First-principles data

We ran DFT-r2SCAN on monoclinic Cu2Mg10Zn13Te24 [Pm] and found that its theoretical E_g is 1.55 eV.
We ran DFT-HSE06 on CaMg5O6 [C2/m] and found that its theoretical E_g is 6.17 eV.
We ran DFT-HSE06 on monoclinic SiTeO4 [P2_1/m] and found that its theoretical E_g is 5.31 eV.
We ran DFT-HSE06 on CoAl2O4 [Fd-3m] and found that its theoretical E_g is 5.10 eV. Experiment gives CoAl2O4 (Fd-3m) a band gap of 3.9 eV (powder, nanostructure, diffuse reflectance).
We ran HSE06+D3 on CdSiN2 [Pna21] and found that its theoretical E_g is 3.00 eV.
We ran HSEsol on orthorhombic Ba2Bi2O5 [Pbam] and found that its theoretical E_g is 1.71 eV.
When beta-GaN is calculated with DFT-HSE06, the theoretical E_g is 3.00 eV. In the lab, it shows a band gap of 3.3 eV (cubic).
We ran r2SCAN+U on Cs16Li16Co7O28(PO4) [P1] and found that its theoretical E_g is 0.87 eV.